Compound & Symmetry & System & Theory & Remark & Result & expt. \\
\hline
WMoSe4 & P21/m & - & PBE+D3(BJ) & - & atomic volume 20.2 Å3/atom & - \\
GaAlNP & Cm & (010) in-plane biaxial strain of -1% & PBE & doubtful: the gap is so narrow that the bands may be inverted & harmonic mean of the directional hole effective masses 0.384 m₀ & - \\
Mo2AgTe4 & Fd-3m & on the lattice of Cr2AgTe4 & PBEsol & - & average DOS within approximately ±0.4 eV of the Fermi level 0.738 states/eV per atom; spin polarization near EF 19.85 %; max. atomic spin moment ms 1.625 μ_B & - \\
manganese tin nitride (Mn3SnN) & R-3m & - & PBE & - & lattice parameter along the a axis 5.556 Å; lattice constant c 7.071 Å; ρ_calc 7.840 g/cm3; average nearest-neighbor distance 2.148 Å & - \\
ringwoodite (dimagnesium silicate) & - & +3.6% shear, axes [001] and [110] & PBE & - & computed min. direct gap 4.696 eV & unstrained Mg2SiO4 (forsterite, Pnma): band gap 8.7 eV (300 K, normal-incidence specular reflectance) \\
cadmium zinc tungsten oxide (CdZnW2O8) & P2 & - & HSE06@PBE & - & computed min. direct gap 4.779 eV & - \\
cesium sodium silver fluoride (Cs2NaAgF6) & Fm-3m & - & PBEsol & - & atomic volume 17.2 Å3/atom & - \\
WMoSe2Te2 & P-6m2 & - & r2SCAN+D3(BJ) & - & formation energy per atom -0.39 eV atom⁻¹ & - \\
SnSi3Ge4 & Amm2 & -1% biaxial strain in the (001) plane & PBE & without LO-TO splitting & highest Γ-point phonon frequency 386 cm⁻¹ & - \\
L10 CoPt & P4/mmm & FM & PBEsol & - & magnetic moment per atom 1.17 μB per atom & CoPt (P4/mmm): net moment 1.2 μB/atom \\
Ga2Al4PAs5 & P3m1 & - & GFN1-xTB (tight binding) & - & lowest zone-center optical phonon frequency (negative if imaginary) 32.98 cm⁻¹ & - \\
Zr4CSb4 & I4/mmm & on the lattice of Zr4CAs4 & PBEsol & - & average DOS within approximately ±0.2 eV of the Fermi level 0.745 states/eV per atom & - \\
GeSi5C6 & P3m1 & +3% uniaxial deformation along [11-20] & LDA & - & atomic volume 10.7 Å3/atom & - \\
praseodymium(III) nitride (PrN) & Fm-3m & - & PBEsol & - & magnetic moment per atom 0.92 μB per atom & - \\
CsAu3SbCl & P3m1 & - & PBE & - & harmonic mean of the directional hole effective masses 0.322 m₀ & - \\
BiSb3Se3Te3 & R3m & - & r2SCAN+D3(BJ) & - & lattice parameter along the a axis 4.178 Å; lattice constant c 60.13 Å; ρ_calc 6.544 g/cm3; average nearest-neighbor distance 2.958 Å; shortest bond length from Se to its first coordination sphere 2.822 Å; longest Se–neighbour distance in the first coordination sphere 3.079 Å & - \\